Calculated properties

Task: estimate the PET-MAD-S 1.6 (machine-learned potential) result for CoNi4Cu5 in P-6m2 ((0001) plane strained biaxially by -0.75%).
Answer: volume 10.7 Å³ per atom

Q: What does PET-OMat-S (machine-learned potential) give for Ca2PbSnO6 in I4/m?
A: The volume is 13.8 Å³ per atom.

When unstrained NiFe (P4/mmm) is measured, the volume is 11.49 Å³/atom (diffraction).
Q: What does CHGNet 0.3.0 (machine-learned potential) give for L10 NiFe (-0.75% uniaxial deformation along [001])?
A: The volume is 11.2 Å³ per atom.

Experimentally, ZnS (F-43m) has a volume of 20.51 Å³/atom (diffraction).
Task: estimate the PBE result for zincblende zinc sulfide.
Answer: volume 20.2 Å³ per atom

Task: estimate the SevenNet-l3i5 (machine-learned potential) result for BaSrCoNiO5 in Pmmm (-1.5% biaxial strain in the (100) plane).
Answer: volume 13.2 Å³ per atom

Task: estimate the PET-OMat-S (machine-learned potential) result for Cs3TaO8 in I-42m ((110) plane strained biaxially by +1.5%).
Answer: volume 20.3 Å³ per atom

Q: What does rev-vdW-DF2 give for InGa3N3Sb in P3m1 ((0001) plane strained biaxially by -1%)?
A: The volume is 15.7 Å³ per atom.

Q: What does PET-OMat-S+D3(BJ) (machine-learned potential) give for 1T-hafnium diselenide in P-3m1 (under 1 GPa)?
A: The volume is 23.7 Å³ per atom.

In the lab, Ba2ZnBi2 (Ibam) shows a volume of 36.96 Å³/atom (200 K, diffraction).
Q: What does PET-OMat-S (machine-learned potential) give for Ba2ZnBi2 in Ibam?
A: The volume is 39.0 Å³ per atom.

Experiment gives LuTaO4 (P2/c) at ambient pressure a volume of 11.92 Å³/atom (diffraction).
Task: estimate the PBE result for lutetium tantalate in P-4m2 (under 6 GPa).
Answer: volume 10.9 Å³ per atom

Task: estimate the LDA result for TaCrAl10 in P312.
Answer: volume 14.8 Å³ per atom

Task: estimate the PBEsol result for ZnRuP2 in R3m.
Answer: volume 18.4 Å³ per atom

When Ni3Se2 (R32) is measured, the volume is 15.21 Å³/atom (diffraction).
Q: What does PET-OMAD-S (machine-learned potential) give for rhombohedral trinickel diselenide in R32?
A: The volume is 14.5 Å³ per atom.

Q: What does rev-vdW-DF2 give for SnZnTe2 in R3m?
A: The volume is 33.2 Å³ per atom.

Q: What does PBE give for TaWC2 in P3m1 (-3.6% uniaxial deformation along [1-100])?
A: The volume is 13.4 Å³ per atom.

Q: What does PBEsol give for Ge3C in P63mc?
A: The volume is 17.1 Å³ per atom.

Task: estimate the LDA result for ordered ZnS0.5Se0.5 in P3m1 ((0001) plane strained biaxially by +3%).
Answer: volume 21.1 Å³ per atom

In the lab, VBO3 (R-3c) shows a volume of 8.64 Å³/atom (diffraction).
Task: estimate the PET-OMat-S (machine-learned potential) result for calcite-type vanadium borate.
Answer: volume 9.4 Å³ per atom

Q: What does PBE give for La2RuAlO6 in I4/m (+2.4% uniaxial deformation along [001])?
A: The volume is 12.0 Å³ per atom.

Experimentally, unstrained Pd (Fm-3m) has a volume of 14.71 Å³/atom (diffraction).
Q: What does PBE give for dhcp palladium ((0001) plane strained biaxially by +2%)?
A: The volume is 15.6 Å³ per atom.

Task: estimate the r2SCAN result for HfNb7C2N6 in Pmm2 (-2.4% biaxial strain in the (100) plane).
Answer: volume 10.6 Å³ per atom

In experiments on GeO2 (P42/mnm), the volume is 9.26 Å³/atom (diffraction).
Task: estimate the rigid-ion Morse (force field) result for GeO2 in Pa-3.
Answer: volume 8.9 Å³ per atom

Q: What does MACE-MPA-0 (machine-learned potential) give for CuCdZn2O4 in Pm?
A: The volume is 13.3 Å³ per atom.

Task: estimate the PBE result for PtPdGeSi in P21/m (+1% biaxial strain in the (001) plane).
Answer: volume 16.1 Å³ per atom